At the r2SCAN+D3(BJ) level, HfSn₂S₆ in P-3m1 (remark: without LO-TO splitting) shows a top zone-centre optical mode of 365 cm⁻¹.
According to PBEsol, Mg₂LaPd₂ in I4/mmm (remark: without LO-TO splitting) has a top zone-centre optical mode of 316 cm⁻¹.
At the PBEsol level, RhAg₄ in I4/m (+1.2% uniaxial strain along [001]) (remark: without LO-TO splitting) shows a top zone-centre optical mode of 182 cm⁻¹.
At the PBEsol level, Cd₄Hg₂STe₅ in P3m1 (-1% biaxial strain in the (0001) plane) (remark: without LO-TO splitting) shows a top zone-centre optical mode of 261 cm⁻¹.
At the HSE06 level, BaYPd₂P₂ in P-3m1 (remark: without LO-TO splitting) shows a top zone-centre optical mode of 297 cm⁻¹.
According to PET-MAD-S 1.6 (machine-learned potential), AgCu₂AsTe₄ in I-42m (remark: without LO-TO splitting) has a top zone-centre optical mode of 188 cm⁻¹.
According to GAM, ordered Cs₀.₅K₁.₅S in P-4m2 (remark: without LO-TO splitting) has a top zone-centre optical mode of 175 cm⁻¹.
At the HSE06 level, antiperovskite Sc₃InN (-3.6% uniaxial strain along [110]) (remark: without LO-TO splitting) shows a top zone-centre optical mode of 519 cm⁻¹.
At the GFN1-xTB (tight binding) level, ordered In₀.₂₅Ga₀.₇₅As in R3m (remark: without LO-TO splitting) shows a top zone-centre optical mode of 254 cm⁻¹.
According to optPBE-vdW, SrAu₂Si₂ in I4/mmm (on the lattice of LaAu2Si2) (remark: without LO-TO splitting) has a top zone-centre optical mode of 377 cm⁻¹.
At the MACE-MPA-0 (machine-learned potential) level, CsMgZn₃Bi₃ in Pmm2 (remark: without LO-TO splitting) shows a top zone-centre optical mode of 210 cm⁻¹.
At the PBEsol level, W2GeSi3 in P4mm (remark: without LO-TO splitting) shows a top zone-centre optical mode of 438 cm⁻¹.
According to MACE-MPA-0 (machine-learned potential), Ti₄PAsBiSb in P2/m (remark: without LO-TO splitting) has a top zone-centre optical mode of 393 cm⁻¹.
According to PBEsol, SnCdSe₂ in P-4m2 (remark: without LO-TO splitting) has a top zone-centre optical mode of 180 cm⁻¹.
At the rVV10 level, HfZrPtSe6 in P3m1 (-1% biaxial strain in the (0001) plane) (remark: without LO-TO splitting) shows a top zone-centre optical mode of 252 cm⁻¹.
At the PBEsol level, Ti6GaSn2 in P-62m (remark: without LO-TO splitting) shows a top zone-centre optical mode of 309 cm⁻¹.
According to PBEsol, α-Hf (+1% biaxial strain in the (10-10) plane, other dimensions held) (remark: without LO-TO splitting) has a top zone-centre optical mode of 95 cm⁻¹.
According to HSEsol, NiSn in P63/mmc (+1.5% uniaxial strain along [0001], other dimensions held) (remark: without LO-TO splitting) has a top zone-centre optical mode of 258 cm⁻¹.
When unstrained ScVO4 (I41/amd) is measured, the highest zone-centre phonon is 914.2 cm⁻¹ (powder, Raman). At the r2SCAN level, ScVO₄ in I4₁/amd (on the lattice of DyVO4) (remark: without LO-TO splitting) shows a top zone-centre optical mode of 839 cm⁻¹.
At the HSE06 level, LaNi₂PC in Cmcm (remark: without LO-TO splitting) shows a top zone-centre optical mode of 667 cm⁻¹.
In experiments on unstrained LiNbO3 (R-3), the highest zone-centre phonon is 738 cm⁻¹ (powder, Raman scattering). At the r2SCAN level, rhombohedral LiNbO₃ in R3c (-1% biaxial strain in the (0001) plane) (remark: without LO-TO splitting) shows a top zone-centre optical mode of 893 cm⁻¹.
According to PBEsol, ordered In₀.₂Ga₀.₈As₀.₆Sb₀.₄ in R3m (remark: without LO-TO splitting) has a top zone-centre optical mode of 254 cm⁻¹.
According to rVV10, HfZrTiS6 in P3m1 (remark: without LO-TO splitting) has a top zone-centre optical mode of 346 cm⁻¹.
According to r2SCAN, ordered K₀.₇₅Rb₀.₂₅F in Cmmm (remark: without LO-TO splitting) has a top zone-centre optical mode of 270 cm⁻¹.